DFT results

r2SCAN+SOC run on Nb3VC2N2 in Pmm2 (remark: doubtful: it includes the strain energy of another functional's geometry) finished: formation enthalpy = -0.90 eV per atom
PET-OMAD-S (machine-learned potential) run on MgAgCu2 in I-4m2 finished: Voigt–Reuss–Hill shear modulus = 25.22 GPa, modulus of elasticity (Hill average) = 69.79 GPa, c11 = 109.0 GPa, c12 = 104.9 GPa, c13 = 84.64 GPa, c33 = 133.0 GPa
HSE06 run on MgLu2TiO6 in R-3 finished: formation enthalpy = -3.36 eV per atom
PET-MAD-S 1.6 (machine-learned potential) run on LuTiN2 in R-3m (remark: without LO-TO splitting) finished: ω_max(Γ) = 636 1/cm
HISS run on Sc2SnAs in R-3m finished: density of states within about 0.2 eV of the Fermi energy = 0.263 states/eV per atom, avg. Fermi velocity v_F = 7.103 10⁵ m/s
r2SCAN run on AlB2P3 in P3m1, uniaxially strained by -1.5% along [0001] finished: volume per atom = 14.3 Å^3/atom
WC run on Cu5Ge in R32, (0001) plane strained biaxially by +0.8% finished: density of states within about 0.2 eV of the Fermi energy = 0.290 states/eV per atom
PET-OMat-S (machine-learned potential) run on MgIr2Sn2 in P-3m1, (11-20) plane strained biaxially by -0.75% finished: lowest ω_opt(Γ) (< 0 if imaginary) = 72.58 1/cm
PET-OMAD-S+D3(BJ) (machine-learned potential) run on CsMgAgSe2 in Cmme finished: formation enthalpy = -0.92 eV per atom
r2SCAN+rVV10 run on Sr2PtCoSi2 in P-4m2 finished: density of states within about 0.2 eV of the Fermi energy = 0.403 states/eV per atom
PBEsol run on AuGeAs2 in C2/m, (100) plane strained biaxially by +1% finished: lowest ω_opt(Γ) (< 0 if imaginary) = 52.25 1/cm
r2SCAN run on Cu2AuSbSe4 in I-42m finished: density of states within about 0.4 eV of the Fermi energy = 0.309 states/eV per atom, max. Γ phonon freq. (computed cell) = 210.2 1/cm
HSE06 run on MgLa2SnO6 in R-3, +2.4% uniaxial strain along [0001] (remark: without LO-TO splitting) finished: ω_max(Γ) = 680 1/cm [measured: unstrained MgLa2SnO6 (P21/c): highest zone-centre phonon 668.6 cm⁻¹ (powder, Raman)]
PBEsol run on BaSrLaNbO6 in Cm finished: one-third of the trace of the high-frequency dielectric tensor = 4.835, n_avg (long-wavelength limit, mean over directions) = 2.199
PBEsol+DMFT run on Cu2Co2PtMn in P4/mmm finished: maximum PM-phase persistent d-shell moment = 3.617 Bohr magnetons, largest instantaneous d-electron local moment = 3.752 Bohr magnetons
PET-OMat-S (machine-learned potential) run on HfGaAl2 in I4/mmm finished: c44 = 79.10 GPa, ν (Hill average) = 0.226, longitudinal wave velocity of the polycrystalline aggregate = 5.232 km s⁻¹, shear sound speed (polycrystalline) = 3.112 km s⁻¹, Debye temperature from elastic wave velocities = 396.3 K
HSE06 run on β-lead dioxide in P4_2/mnm, (110) plane strained biaxially by +0.5% finished: theoretical band-gap energy = 0.29 eV [measured: unstrained PbO2 (β, P42/mnm): optical gap 1.7 eV]
PET-OMat-S (machine-learned potential) run on FeNbF6 in Fm-3m finished: bulk modulus B_0 = 72 GPa
r2SCAN run on Pt4Ni6LiAu in I4/mmm, on the lattice of Pt4Pd6LiAu (remark: doubtful: the result may have an error that comes from the set-up or the analysis) finished: lowest ω_opt(Γ) (< 0 if imaginary) = -332.2 1/cm
SCAN run on V3In in Cmmm finished: theoretical band-gap energy = 0.00 eV [measured: V3In (A15, Pm-3n): band gap 0 eV (a metal, no gap)]
AM05 run on Ir3Si2Al in P4/mmm finished: density of states within about 0.2 eV of the Fermi energy = 0.250 states/eV per atom
PBEsol run on Ba2CaScSb2 in P-4m2 finished: max. Γ phonon freq. (computed cell) = 213.5 1/cm, energy relative to the composition-weighted average of BaCaSb and BaScSb in their P4/nmm forms = 50.08 meV per atom
MACE-MPA-0 (machine-learned potential) run on Sr2AuAs in R-3m finished: formation enthalpy = -0.91 eV per atom
SevenNet-l3i5 (machine-learned potential) run on ordered CdS0.25Te0.75 in Pmn2_1 finished: Debye temperature from elastic wave velocities = 159.1 K